Calculated properties

[CHGNet 0.3.0 (machine-learned potential)] Y2BiSbO7 in Imma: mean atomic volume = 14.1 Å^3/atom
[PET-OMat-S (machine-learned potential)] Mn-Fe-Co compound MnFeCo₂ in I4̄m2 (remark: not the ground state): mean atomic volume = 10.9 Å^3/atom
[SevenNet-l3i5 (machine-learned potential)] HfMoCSi in R3m: mean atomic volume = 14.4 Å^3/atom
[PBEsol] wurtzite BN, (0001) biaxial strain, ε = +3%: mean atomic volume = 6.2 Å^3/atom; vs expt.: unstrained BN (F-43m): volume = 5.91 Å³/atom (diffraction)